wurtz-stannite GaCd₂AgS₄, structure relaxed at the r²SCAN level by r2SCANh => theoretical smallest valence-to-conduction band separation at the same k-point 2.21 eV; vs lab value: band gap = 2.28 eV (single crystal, 297 K, optical absorption edge)
alpha-MgH2 [P42/mnm], on the r2SCAN structure by QSGW with the vertex => theoretical smallest valence-to-conduction band separation at the same k-point 7.29 eV
γ-disilver tungstate, structure relaxed at the r²SCAN level by HISS => theoretical smallest valence-to-conduction band separation at the same k-point 4.13 eV; vs lab value: band gap = 3.21 eV (powder, diffuse reflectance)
Nb₂Cs₃AsSe₁₁ [Cc], geometry optimized at the r²SCAN+rVV10 level by r2SCAN0 => theoretical smallest valence-to-conduction band separation at the same k-point 2.87 eV